{"compound": "NbPtS4", "system": "sheet", "method": "DFT-PBEsol", "work function φ [eV]": 5.4}
{"compound": "O6 Ru1 Sn1 Sr2", "space_group": "I4/m", "system": "under uniaxial strain of -1.6% in the [001] direction", "method": "DFT-PBEsol", "cell volume per atom [Å³ per atom]": 13}
{"compound": "WMn2Sn", "space_group": "Fm-3m", "system": "+3.6% biaxial strain in the (001) plane", "method": "PET-MAD-S 1.6 (machine-learned potential)", "cell volume per atom [Å³ per atom]": 14, "experiment": "unstrained WMn2Sn (Fm-3m): volume = 15.75 Å³/atom (diffraction)"}
{"compound": "Br1 Cd1 Hg1 P1", "space_group": "Pmm2", "system": "at p = 8 GPa", "method": "DFT-PBEsol", "electron effective mass m* [mₑ]": 0.20}
{"compound": "NiAs-type SnCu", "system": "under uniaxial strain of +1.5% in the [0001] direction", "method": "DFT-PBE", "remark": "doubtful", "E(ε) − E(0) [meV per atom]": 1.761}
{"compound": "ordered Cd0.75Zn0.25Se", "space_group": "Pm", "system": "at p = 8 GPa", "method": "DFT-PBEsol", "a [angstrom]": 6.697, "unit-cell parameter b [angstrom]": 4.031, "lattice parameter c [angstrom]": 7.059, "mass density [g/cm³]": 6.260, "mean nearest-neighbor separation [angstrom]": 2.449, "shortest Zn–X distance (X in the first shell) [angstrom]": 2.357}
{"compound": "N5 V4 Zr1", "space_group": "Immm", "system": "under uniaxial strain of +2.4% in the [100] direction", "method": "GFN1-xTB (tight binding)", "cell volume per atom [Å³ per atom]": 9}
{"compound": "ordered Mg0.5Zn0.5O", "space_group": "Cm", "method": "PBE0@PBE", "calculated direct band gap [eV]": 4.317, "experiment": "Mg0.5Zn0.5O (alloy, P63mc): band gap = 4.5 eV (film)"}
{"compound": "Rb2 S3", "space_group": "Cmc21", "system": "ε_biax = -0.5% in the (100) plane", "method": "PET-OMat-S (machine-learned potential)", "cell volume per atom [Å³ per atom]": 32, "experiment": "unstrained Rb2 S3 (Cmc21): volume = 30.28 Å³/atom (diffraction)"}
{"compound": "Cd1 F1 Mg1 N1", "space_group": "P3m1", "system": "ε_biax = +3% in the (0001) plane, all other strains zero", "method": "DFT-PBEsol", "min. optical phonon freq. at Γ (imag. as negative) [cm-1]": 68.37}
{"compound": "rocksalt BaO", "method": "DFT-PBE", "bulk elastic modulus [GPa]": 70, "experiment": "bulk modulus = 66.2 GPa (halite, isothermal)"}
{"compound": "ordered Hf0.75Ti0.25Se2", "space_group": "Pmm2", "method": "MACE-MPA-0 (machine-learned potential)", "ΔH_f [eV per atom]": -1.2}